{"formula": "monoclinic Ag₂TeS₂Se", "sg": "Cc", "xc": "r2SCAN", "lattice parameter a [Å]": 6.964, "unit cell dimension b [Å]": 11.78, "c-axis length [Å]": 8.025}
{"formula": "tetragonal Ni₂TlSe₂", "sg": "I4/mmm", "case": "neutral Se on the Tl site, pure-element reservoirs, 25-atom supercell", "xc": "PBEsol", "defect formation energy [eV]": 1.15}
{"formula": "orthorhombic Ti₃Sn", "sg": "Cmcm", "xc": "MACE-MPA-0 (machine-learned potential)", "mean atomic volume [Å³ per atom]": 17.9}
{"formula": "orthorhombic GdLuO₃ (001) surface", "sg": "Pnma", "case": "5.6 Å thick", "xc": "r2SCAN", "net magnetic moment μ [μB per atom]": 1.40}
{"formula": "tetragonal RhCo₄", "sg": "I4/mmm", "xc": "PBEsol", "DOS within ~0.2 eV of EF [states/eV per atom]": 1.327, "spin polarization P close to the Fermi level [%]": -39.17, "VRH shear modulus G [GPa]": 113.4, "Young's modulus (Voigt–Reuss–Hill average) [GPa]": 293.7, "stiffness matrix element C11 [GPa]": 418.3, "stiffness matrix element C12 [GPa]": 100.2}
{"formula": "monoclinic Ga₅AlAs₅Sb", "sg": "Pm", "case": "Zn at the Al position, 1-in-4 replacement", "xc": "PBEsol", "calculated largest eigenvalue gap in the neighborhood of the Fermi level [eV]": 0.203, "calculated energy gap between occupied and unoccupied states [eV]": 0.000}
{"formula": "TaV2SnS8", "sg": "P2/m", "case": "Al substituting for V (site 2 of 2), 1 in 4", "xc": "LDA", "DOS within ~0.4 eV of EF [states/eV per atom]": 0.467, "spin polarization P close to the Fermi level [%]": 51.56, "net spin magnetization integrated over the cell [μB]": 3.267, "largest atomic spin magnetic moment [μB]": 1.321}
{"formula": "orthorhombic Mo₅WGe₆Si₆", "sg": "Amm2", "xc": "r2SCAN", "DOS within ~0.4 eV of EF [states/eV per atom]": 0.139, "mixing enthalpy with respect to Fmm2 WGeSi and Fmm2 MoGeSi [meV/atom]": -0.918}
{"formula": "rhombohedral Rh₂Co₄Pt (11-20) surface", "sg": "R3m", "case": "3.9 Å thick", "xc": "PBEsol", "surface formation energy [J/m^2]": 2.60}
{"formula": "hexagonal Li₃AgGa₂Al₃", "sg": "P-62m", "xc": "HSE06", "calculated band gap [eV]": 0.00}
{"formula": "trigonal MnNi₃Zn₂ (10-10) surface", "sg": "P-3m1", "case": "3.5 Å thick", "xc": "HSE06", "DOS within ~0.2 eV of EF [states/eV per atom]": 0.236, "spin polarization P close to the Fermi level [%]": -24.27}
{"formula": "monoclinic VSn₂S₄Se₂", "sg": "C2/m", "case": "two-dimensional crystal, 1L nanosheet", "xc": "LDA", "remark": "doubtful: the cells may differ in a second way, such as a distortion that only some of them made, so their differences needn't come from the stated change", "calculated band gap [eV]": 0.00}
{"formula": "monoclinic CuSnSbSe₃ (010) surface", "sg": "P2₁/m", "case": "4.0 Å thick", "xc": "HSE12s", "remark": "doubtful: it includes the strain energy of another functional's geometry", "surface formation energy [J/m^2]": 0.15}
{"formula": "CaMgTi2O6", "sg": "R3", "case": "Cu substituting for Mg, 1 in 4", "xc": "r2SCAN+D3(BJ)-ATM", "substitution energy E_sub [eV]": 5.35}
{"formula": "MoWTi4Al6", "sg": "Cm", "xc": "r2SCAN", "mean atomic volume [Å³ per atom]": 15.6}
{"formula": "monoclinic HfZrTa₂Se₈", "sg": "C2/m", "case": "two-dimensional crystal, 1L nanosheet", "xc": "BEEF-vdW", "remark": "doubtful: it includes the strain energy of another functional's geometry", "ΔEf [eV/atom]": -0.95}
{"formula": "hexagonal MgCu₅", "sg": "P6/mmm", "xc": "HSE06", "DOS within ~0.4 eV of EF [states/eV per atom]": 0.265}
{"formula": "monoclinic CdHg₂S₃", "sg": "Cc", "case": "Se at the S position (site 3 of 3), 1-in-18 replacement", "xc": "HSE06", "calculated largest eigenvalue gap in the neighborhood of the Fermi level [eV]": 0.880, "calculated energy gap between occupied and unoccupied states [eV]": 0.880}
{"formula": "MgHgGePbP4", "sg": "I-4", "xc": "LDA", "mean atomic volume [Å³ per atom]": 23.9}
{"formula": "Pt4Cu5Ge", "sg": "P-1", "xc": "LDA", "remark": "doubtful: it includes the strain energy of another functional's geometry", "ΔEf [eV/atom]": -0.20}
{"formula": "monoclinic Mg₂Cd₄Se₅Te", "sg": "Cm", "xc": "HSE06", "calculated band gap [eV]": 1.82}
{"formula": "orthorhombic ordered PbS₀.₅Se₀.₅", "sg": "Pmn2₁", "experiment": "PbS0.5Se0.5 (alloy, Fm-3m): band gap = 0.33 eV (300 K)", "xc": "WC", "calculated smallest direct gap [eV]": 0.311}
{"formula": "HfZr2SnSe8", "sg": "P-3m1", "case": "neutral Hf vacancy, 48-atom cell, from the pure elements", "xc": "r2SCAN", "remark": "doubtful: it includes the strain energy of another functional's geometry", "defect formation energy [eV]": 6.86}
{"formula": "monoclinic NbW₂Mo₂S₁₀", "sg": "Cm", "case": "two-dimensional crystal, 2-layer slab", "xc": "HSEsol", "work function Φ [eV]": 6.15}
{"formula": "orthorhombic Sc₃Mn₂IrSn₃", "sg": "Amm2", "xc": "PBEsol+DMFT", "largest paramagnetic-state d-shell local moment at long times [μB]": 3.483, "max. instantaneous d moment [μB]": 3.636}
{"formula": "orthorhombic ZnSnSiO₅", "sg": "Amm2", "case": "neutral Zn on the Sn site, pure-element reservoirs, 48-atom supercell", "xc": "PBEsol", "defect formation energy [eV]": 2.79}
{"formula": "monoclinic MgCd₄HgS₆", "sg": "Cm", "case": "neutral Hg on the Cd site (site 2 of 4), pure-element reservoirs, 36-atom supercell", "xc": "LDA", "remark": "doubtful: it includes the strain energy of another functional's geometry", "defect formation energy [eV]": 0.81}
{"formula": "tetragonal SrVNiAs₂", "sg": "I-4m2", "case": "neutral vanadium vacancy, periodic cell with 25 atoms", "xc": "AM05", "DOS within ~0.4 eV of EF [states/eV per atom]": 0.612, "spin polarization P close to the Fermi level [%]": 2.16, "net spin magnetization integrated over the cell [μB]": 0.279, "largest atomic spin magnetic moment [μB]": 0.117}
{"formula": "rhombohedral SrNbO₃ (11-20) surface", "sg": "R-3c", "case": "8.5 Å thick", "xc": "r2SCAN", "average nearest-neighbor distance [Å]": 2.076, "film thickness (nucleus to nucleus) [Å]": 7.645, "shortest interatomic distance [Å]": 1.873}
{"formula": "double perovskite Ca₂FeReO₆ (010) surface", "case": "11.1 Å thick", "xc": "PET-OMat-S (machine-learned potential)", "surface formation energy [J/m^2]": 0.98}
{"formula": "monoclinic MnCu₂O₅", "sg": "C2/m", "case": "neutral Mn on the Cu site (4-fold site), periodic cell with 32 atoms", "xc": "r2SCAN", "DOS within ~0.4 eV of EF [states/eV per atom]": 0.250, "spin polarization P close to the Fermi level [%]": 64.69, "net spin magnetization integrated over the cell [μB]": 8, "largest atomic spin magnetic moment [μB]": 2.802}
{"formula": "triclinic AgZnGaSe₃", "sg": "P1", "xc": "HSE06", "lattice parameter a [Å]": 13.62, "unit cell dimension b [Å]": 4.027, "c-axis length [Å]": 5.952, "D_calc [g/cm^3]": 5.421, "average nearest-neighbor distance [Å]": 2.451, "mean separation ⟨d⟩ between gallium and its 4 closest neighbors [Å]": 2.438}